Simulation summary

According to DFT (PBEsol), BaPtZnAl2 [I4mm] has an elastic constant C33 of 94.83 GPa, an elastic constant C44 of 39.56 GPa, a Drude plasma energy (mean over directions) of 4.881 eV, a Drude plasma energy (in the basal plane) of 5.306 eV, a Drude plasma energy (along c) of 3.897 eV and a resistivity times mean free path, ρλ (mean over directions) of 11.48 10⁻¹⁶ Ω m².

At the DFT (PBEsol) level, Be2CuAlTe4 [I-42m] shows a static permittivity of 10.

According to GFN1-xTB (tight binding), rock-salt InN [Fm-3m] (-2.4% biaxial strain in the (110) plane) has an energy relative to the unstrained cell of 12.44 meV/atom and a mean in-plane stress, positive in tension of -6.241 GPa.

According to DFT (PBEsol), AuCuCoSn [P3m1] has a bulk modulus of 119 GPa.

According to PET-OMat-S+D3(BJ) (machine-learned potential), ordered Hf₀.₂₅Zr₀.₇₅Cl₂ [R3m] has an elastic constant C44 of 9.35 GPa, a highest zone-centre vibration of the computed cell of 332.2 cm⁻¹, an energy of mixing from ZrCl2 and HfCl2 in the R3m structure of 0.275 meV/atom and a Poisson's ratio (Hill average) of 0.228.

At the HSE06 hybrid DFT level, ordered KMgSb₀.₅P₀.₅ [P4mm] (m/n superlattice, m = 1, n = 1) shows a calculated band gap of 1.8 eV.

According to r2SCAN+D3(BJ), ordered Si₀.₅Ge₀.₅Cl₂ [Pmn2₁] (biaxially strained by +2% in the (100) plane) has a calculated band gap of 2.2 eV.

According to HSE06 hybrid DFT, Zn₃SnS₄ [I4̄2m] has an energy of formation of -0.7 eV/atom.

According to r2SCAN meta-GGA, LiYSe2 [P3m1] has a mean electron mass of 0.81 m_e.

According to DFT (PBEsol), MgCdZn₄S₆ [P3m1] (remark: without LO-TO splitting) has a top optical phonon of 393 cm-1.

At the DD-RSH-CAM level, ordered Mg₀.₅Cd₀.₂₅Hg₀.₂₅Se [I4̄2m] shows a calculated band gap of 2.4 eV.

At the DFT (PBEsol) level, Ca2AgAlS4 [I-42m] shows a volume of 25 Å³/atom.

According to PET-OMat-S (machine-learned potential), ZrV₃C₄ [Pmmm] has a bulk modulus of 258 GPa.

At the HSE06 hybrid DFT level, LaYGaGe [Amm2] shows a calculated band gap of 0.0 eV.

At the DFT (PBEsol) level, ordered NaGaSTe₀.₅Se₀.₅ [Pm] shows a mean distance from the Na site to its 4 nearest neighbours of 2.860 Å.

According to DFT (PBEsol), SrCu2Sn2 [C2/m] (+1% uniaxial strain along [001]) (remark: without LO-TO splitting) has a top optical phonon of 206 cm-1.

When PbS (Fm-3m) is measured, the volume is 26.06 Å³/atom (250 K, diffraction). At the r2SCAN+rVV10 level, PbS (lead(II) sulfide) [P4/nmm] shows a volume of 26 Å³/atom.

According to r2SCAN meta-GGA, ordered PbHf₀.₅Zr₀.₅O₃ [R3] has an energy of formation of -2.7 eV/atom.

At the HSE12s level, MgZrZn [P4/nmm] (biaxially strained by +1.2% in the (001) plane) shows a lowest optical phonon at the zone centre (negative if imaginary) of 85.28 cm⁻¹.

According to DFT (PBEsol), Ga₄NAs₂P [I4̄2m] has a lowest optical phonon at the zone centre (negative if imaginary) of 92.36 cm⁻¹, a mean lattice thermal conductivity at 300 K of 26.06 W/(m K), a lattice thermal conductivity across the c axis at 300 K of 27.11 W/(m K), a lattice thermal conductivity along the c axis at 300 K of 23.98 W/(m K) and a mean lattice thermal conductivity at 300 K with a single isotope of each element of 26.60 W/(m K).

According to HSE12s, SnZn₄SSe₄ [R3m] has a volume of 25 Å³/atom.

At the PET-OMAD-S (machine-learned potential) level, Hf4RhIn [P4/mmm] (+2.4% biaxial strain in the (001) plane) shows a volume of 20 Å³/atom.

At the mBEEF level, LiTiIrSn [F4̄3m] shows a volume of 15 Å³/atom.

At the DFT (PBEsol) level, ordered HgS₀.₃₇₅Se₀.₆₂₅ [R3m] (remark: without LO-TO splitting) shows a top optical phonon of 267 cm-1.

According to HSE06 hybrid DFT, AlGa3Se6 [P1] (on the lattice of AlGa3S6) has a lowest optical phonon at the zone centre (negative if imaginary) of 52.32 cm⁻¹.

According to DFT (PBEsol), LuWN3 [P21/m] has an energy of formation of -1.0 eV/atom.

At the PET-MAD-S 1.6 (machine-learned potential) level, stannite copper cadmium tin sulfide (+3.6% uniaxial deformation along [100]) shows a lowest optical phonon at the zone centre (negative if imaginary) of 58.39 cm⁻¹.

According to PET-OMat-S (machine-learned potential), LiCa₂PSe [P4/mmm] has a bulk modulus of 38 GPa.

At the r2SCAN meta-GGA level, Ag2Al7 [P-31m] shows a volume of 16 Å³/atom.

According to DFT (PBEsol), Ca₃ZnAl₃Ga₂ [P6̄2m] (lattice parameters set to Ca₃ZnAl₃Sn₂ values) has a phonon-limited resistivity at 300 K of 43 μΩ cm.

At the rMS-RPBEl level, Mg₆Ag₂Pd [P3̄m1] shows a volume of 19 Å³/atom.

At the r2SCAN meta-GGA level, Zn2Cd3SSe4 [Imm2] (remark: without LO-TO splitting) shows a top optical phonon of 285 cm-1.